First-principles data

KCuO (F-43m) was studied in WC (remark: without LO-TO splitting), where its top zone-centre optical mode equals 316 cm⁻¹.
MgCdSn₂O₄ (Amm2) was studied in MACE-MPA-0 (machine-learned potential) (remark: doubtful: it relaxed to a cell whose proportions differ from the given one's by over 8%), where its E_f equals -1.52 eV atom⁻¹.
A 2D sheet of VHfS₂Se₂ (+2% uniaxial strain along the shortest lattice vector) was studied in PW91, where its DOS near EF (about ±0.2 eV) equals 0.507 states/eV per atom, its spin polarization near the Fermi level equals 79.35 % and its largest single-site spin moment (m_max) equals 1.076 Bohr magnetons.
Within MACE-MPA-0 (machine-learned potential), Ge₂Sb₂Se₅ (Cm) (+0.8% (010) biaxial strain) is found to have an energy relative to the unstrained structure of 7.844 meV/atom and an average in-plane stress (tensile positive) of 0.755 GPa.
In experiments on ZrO2 (P42/nmc), the volume is 11.13 Å³/atom (diffraction). Within CHGNet 0.3.0+D3(BJ) (machine-learned potential), t-zirconium(IV) oxide is found to have a V/N of 11.4 Å³/atom.
A 2D sheet of InGaSSe was studied in PBEsol+D3(BJ) (remark: doubtful), where its ionization potential (IP) equals 5.71 eV.
Within DFT (PBEsol), o-hafnium(IV) oxide (Pca2₁) (ε_[100] = -1%, uniaxial) is found to have an electron effective mass of 2.22 m₀.
Within rev-vdW-DF2, WMoS₄ (P-6m2) (external pressure of 4 GPa) is found to have a cell length a of 3.137 Å, a lattice constant c of 11.83 Å, a density ρ of 6.723 g/cm3 and a mean NN distance of 2.401 Å.